* TiRuSi in Pnma, No. 62, -1% uniaxial deformation along [010]: AM05 (remark: doubtful: the average over energy may be far from the value at the Fermi level itself, and can even change the other way) density of states within about 0.4 eV of the Fermi level 0.610 states/eV per atom
* La4AgSe7 in C2/m, No. 12: DFT-HSE06 density of states within about 0.4 eV of the Fermi level 0.041 states/eV per atom
* VWMoMn in P-43m, No. 215: TASK density of states within about 0.4 eV of the Fermi level 0.463 states/eV per atom
* Sc2HfZr2Co2 in P1: r²SCAN+SOC density of states within about 0.4 eV of the Fermi level 1.070 states/eV per atom
* LaFe4Al8 in I4/mmm, No. 139, -1.5% biaxial strain parallel to (001): TM density of states within about 0.4 eV of the Fermi level 0.569 states/eV per atom, spin polarisation near the Fermi level -34.79 %, largest spin moment on one atom 1.541 μB
* Zr3TaSe8 in C2/m, No. 12: DFT-HSE06 density of states within about 0.4 eV of the Fermi level 0.283 states/eV per atom
* Sr3Fe2O4Br2 in I4/mmm, No. 139, in the Sr3Fe2O4Cl2 lattice: DFT-HSE06 (remark: doubtful: the run may have ended in a false, metastable or unconverged electronic or spin state) density of states within about 0.4 eV of the Fermi level 0.077 states/eV per atom, spin polarisation near the Fermi level -99.99 %
* La4Ni6Au2SiGe7 in I-42m, No. 121, +2% biaxial strain parallel to (001): DFT-PBEsol density of states within about 0.4 eV of the Fermi level 0.566 states/eV per atom, mean in-plane stress, positive in tension 3.075 GPa
* CdV2O4 in Cmcm, No. 63: DFT (LDA) (remark: not the ground state) density of states within about 0.4 eV of the Fermi level 0.547 states/eV per atom, spin polarisation near the Fermi level 7.85 %, largest spin moment on one atom 0.295 μB [experimental value: CdV2O4 (I41/amd): ordered moment 1.19 μB (powder, for V)]
* Hf3Sc3Ru4Ir2 in P4/mmm, No. 123: DFT-r2SCAN density of states within about 0.4 eV of the Fermi level 0.264 states/eV per atom
* MnGeSe4 in P2/m, No. 10, AFM, alternating (001) planes: r²SCAN+rVV10 density of states within about 0.4 eV of the Fermi level 0.298 states/eV per atom, largest spin moment on one atom 3.146 μB
* Re3ZrS4Te4 in R3m, No. 160: DFT-PBEsol density of states within about 0.4 eV of the Fermi level 0.444 states/eV per atom
* Ti5VFe6 in Immm, No. 71: DFT-r2SCAN (remark: doubtful) density of states within about 0.4 eV of the Fermi level 0.529 states/eV per atom, spin polarisation near the Fermi level 47.17 %, largest spin moment on one atom 0.890 μB
* Ir3Fe in Cmcm: DFT-PBEsol density of states within about 0.4 eV of the Fermi level 1.076 states/eV per atom, largest spin moment on one atom 2.316 μB
* Ag2ZnAsSeS3 in Cm, No. 8, Cm ordered phase, 50% dissimilar pairs: DFT-PBEsol density of states within about 0.4 eV of the Fermi level 0.292 states/eV per atom, energy relative to the P1 order -9.575 meV/atom
* Ca3Au2Zn2Sb4 in P-3m1, No. 164, +2.4% biaxial strain parallel to (0001): OFR2 density of states within about 0.4 eV of the Fermi level 0.113 states/eV per atom
* Mg4Pd2GaAl in P-6, No. 174: MS-B86bl (remark: doubtful: the k-mesh, or the interpolation on it, may be too coarse) density of states within about 0.4 eV of the Fermi level 0.285 states/eV per atom
* ZrNb2ReS8 in P3m1, +6.75% shear strain between [1-100] and [11-20]: DFT (LDA) density of states within about 0.4 eV of the Fermi level 0.555 states/eV per atom
* Fe5Si7 in I4mm, No. 107, -3% biaxial strain parallel to (001): AM05 density of states within about 0.4 eV of the Fermi level 0.803 states/eV per atom, spin polarisation near the Fermi level -20.69 %, largest spin moment on one atom 0.506 μB
* Si4CSn2Ge in P1, No. 1, Cm ordered phase, 33% dissimilar pairs: optPBE-vdW density of states within about 0.4 eV of the Fermi level 0.231 states/eV per atom
* CrPd12 in Im-3, No. 204: rVV10 (remark: not the ground state) density of states within about 0.4 eV of the Fermi level 1.444 states/eV per atom, spin polarisation near the Fermi level 20.51 %, largest spin moment on one atom 1.607 μB
* MnFe8Pd2Ni in Pmm2, No. 25: BEEF-vdW (remark: doubtful) density of states within about 0.4 eV of the Fermi level 1.049 states/eV per atom, spin polarisation near the Fermi level -32.87 %, largest spin moment on one atom 2.812 μB
* Ta2WVTe8 in P3m1, No. 156, -0.8% biaxial strain parallel to (0001): rev-vdW-DF2 (remark: doubtful) density of states within about 0.4 eV of the Fermi level 0.581 states/eV per atom, energy relative to the unstrained cell 1.459 meV/atom
* AgTiSnS4 in Imma, +2% uniaxial strain along [001]: v2-sregTM density of states within about 0.4 eV of the Fermi level 0.321 states/eV per atom